Cd4BeS5 (I-4) by G0W0 from r2SCAN => calculated target G0W0 bandgap for the scissors-shifted spectrum 2.96 eV, calculated G₀W₀ quasiparticle band gap 2.96 eV
tetradymite-type Sb2Te2Se by G0W0 from r2SCAN => calculated target G0W0 bandgap for the scissors-shifted spectrum 0.38 eV, calculated G₀W₀ quasiparticle band gap 0.38 eV; vs lab value: band gap 0.34 eV (296 K, optical transmission)
Ga8SbAs7 (F-43m) by G0W0 from r2SCAN => calculated target G0W0 bandgap for the scissors-shifted spectrum 0.97 eV, calculated G₀W₀ quasiparticle band gap 0.97 eV
Lu3Al5O12 (Ia-3d), gap: G0W0, wavelength: 193, thickness: 500 by G0W0 from r2SCAN => calculated target G0W0 bandgap for the scissors-shifted spectrum 7.72 eV; vs lab value: optical gap 7.5 eV (garnet, Ce3+-activated phosphor host)
SbAsTe3 (C2/m) by G0W0 from r2SCAN => calculated target G0W0 bandgap for the scissors-shifted spectrum 0.42 eV, calculated G₀W₀ quasiparticle band gap 0.42 eV
MgGeAs2 (I-42d) by G0W0 from r2SCAN => calculated target G0W0 bandgap for the scissors-shifted spectrum 1.77 eV
Ba2ZnSb2 (Ibam) by G0W0 from r2SCAN => calculated target G0W0 bandgap for the scissors-shifted spectrum 0.97 eV, calculated G₀W₀ quasiparticle band gap 0.97 eV
Sb2Te2S (R-3m) by G0W0 from r2SCAN => calculated target G0W0 bandgap for the scissors-shifted spectrum 0.49 eV, calculated G₀W₀ quasiparticle band gap 0.49 eV